1. NbNO in No. 109: GGA-PBEsol calculated band gap 1.04 eV [lab value: NbNO (P21/c): band gap 2.1 eV (film)]
2. Al6P2As3Sb in Cm, (010) surface, 12.1 Å film: GGA-PBEsol calculated band gap 1.36 eV
3. WMoS2Se2 in No. 8, atomically thin sheet, 3 layers thick: optB86b-vdW calculated band gap 0.32 eV [lab value: WMoS2Se2 (alloy, P63/mmc): optical gap 1.74 eV (nanostructure, UV-Vis absorbance)]
4. monoclinic GaAlO3 (1 0 0) in No. 12, 17.5 Å thick: HSE06@PBE calculated band gap 4.99 eV [lab value: GaAlO3 (alloy, R-3c): band gap 6.45 eV (film, XPS energy-loss onset)]
5. ordered MoSe0.5S1.5 in No. 8: PBE+D3(BJ) calculated band gap 0.77 eV [lab value: MoSe0.5S1.5 (alloy, P63/mmc): optical gap 1.79 eV (1 layer, photoluminescence)]
6. Hf6Se10TeS, atomically thin sheet: HSE calculated band gap 1.18 eV
7. w-InN: HSEsol calculated band gap 0.69 eV [lab value: band gap 0.69 eV]
8. Pb4SnSe5 (1 0 0) in No. 139, 4.3 Å thick: LDA calculated band gap 1.26 eV
9. GeSc2Se2Te2 (0 1 0) in No. 44, 8.7 Å thick: PW91 calculated band gap 0.68 eV
10. ordered Ga0.8Al0.2As (11-20) in No. 8, 6.0 Å thick: LDA calculated band gap 0.31 eV [lab value: Ga0.8Al0.2As (alloy, F-43m): band gap 1.76 eV (film, low temperature, -400 mV bias, photocurrent onset)]
11. Zn3SSeTe (0 1 0) in No. 8, 8.2 Å thick: HSE06@PBE calculated band gap 2.90 eV
12. ScTaO4 (1 0 0) in No. 119, 5.9 Å thick: HSE calculated band gap 3.59 eV
13. ordered Sn0.5Ge0.5O2 (0 1 0) in No. 65, 6.6 Å thick: HSE06@PBE calculated band gap 2.87 eV
14. Bi3SbS3Te3 in No. 8: HSE06@PBE calculated band gap 0.97 eV
15. ordered Ga0.5Al0.5Sb (11-20) in No. 160, 4.4 Å thick: PBE0@PBE calculated band gap 2.40 eV
16. Bi2Sb2S3Te3, atomically thin sheet: HSE calculated band gap 1.38 eV